Calculated properties

DFT-PBEsol run on monoclinic Al₂GaN₂P (P2₁) finished: long-wavelength index of refraction (isotropic average) = 2.675
HISS run on orthorhombic ordered ZrTa₀.₅Nb₀.₅Ge (Immm), biaxially strained by +3% in the (001) plane, cell otherwise fixed finished: near-Fermi-level density of states (DOS, window half-width ≈ 0.2 eV) = 0.351 states/eV per atom, energy relative to the unstrained structure = 38.38 meV per atom, average of the two in-plane principal stresses (tension taken as positive) = 10.32 GPa
PBEsol+DMFT run on Co2NiSi6 (P-3m1) finished: largest paramagnetic-state d-shell local moment at long times = 0.037 μB, largest instantaneous d-shell moment m_inst = 1.268 μB, quasiparticle mass enhancement = 1.081
DFT-r2SCAN run on RhZr (Pm-3m) finished: mass density = 9.139 g/cc, ⟨d_NN⟩ = 2.840 Å, lattice parameter a = 3.280 Å, mean distance d_avg of the 8 nearest atoms from the Zr site = 2.840 Å; vs experiment: a = 3.295 Å (diffraction)